1. GeSi3O8 [Pmmm], at 15 GPa: PET-OMAD-S (machine-learned potential) V/N 7.8 Å³ per atom
2. NiAlLa2O6 [No. 123]: MACE-MPA-0 (machine-learned potential) lowest zone-center optical phonon frequency (negative if imaginary) 68.23 cm⁻¹
3. AgAu2N [P4/mmm]: LDA (remark: doubtful: it includes the strain energy of another functional's geometry) formation enthalpy 0.75 eV/atom
4. Al3Y2BN6 [No. 156], in the Sc2Al3BN6 lattice: HSE06 calculated band gap 2.24 eV
5. HgSnSe2 [No. 123], at 1.5 GPa: GGA-PBE density of states within about 0.2 eV of the Fermi energy 0.261 states/eV per atom, Fermi-surface average of v_F 7.679 10⁵ m/s
6. Co5RuZrGe6 [No. 35]: SCAN density of states within about 0.4 eV of the Fermi energy 0.610 states/eV per atom
7. boron nitride [No. 187], (0001) in-plane biaxial strain of -0.8%: HSE06@PBE calculated band gap 5.72 eV [experimental value: unstrained BN (P-6m2): optical gap 6.04 eV (deep-UV cryogenic micro-photoluminescence of the exciton)]
8. BiPO5 [No. 9]: MACE-MPA-0 (machine-learned potential) lowest zone-center optical phonon frequency (negative if imaginary) 49.04 cm⁻¹
9. HfZr3O8 [No. 115], (001) in-plane biaxial strain of +2%: HSE06@PBE calculated band gap 5.76 eV
10. GaInAs2 [No. 156], (11-20) in-plane biaxial strain of -0.75%: PET-MAD-S 1.6 (machine-learned potential) total energy per atom referenced to zero strain 1.049 meV/atom, ⟨σ_∥⟩ (tension positive) -0.897 GPa
11. ScYSi2O7 [No. 5]: GGA-PBE (remark: doubtful) m_h* (harmonic average over directions) 2.443 m_0
12. Al4Te2SeS [No. 156], in the Ga4Te2SeS lattice: MACE-MPA-0+D3(BJ) (machine-learned potential) single-crystal elastic constant C44 13.37 GPa, Poisson's ratio from the Hill-averaged bulk and shear moduli 0.269
13. NbWMo2S8 [Imm2], -1.5% biaxial strain in the (010) plane: PBE+D3(BJ) (remark: doubtful) density of states within about 0.4 eV of the Fermi energy 0.235 states/eV per atom
14. gallium monotelluride, 2D slab: GGA-PBEsol average two-dimensional elastic modulus E_2D 58.92 N/m
15. Sc2Pb2Se5 [No. 164], P-3m1-type order, 43% pairs of dissimilar atoms: GGA-PBE (remark: doubtful: it includes the strain energy of another functional's geometry) energy measured from that of the P-3m1 ordering with an unlike-pair fraction of 29% 31.29 meV/atom
16. WNbS4 [No. 164]: PBE+D3(BJ) (remark: doubtful) density of states within about 0.4 eV of the Fermi energy 0.346 states/eV per atom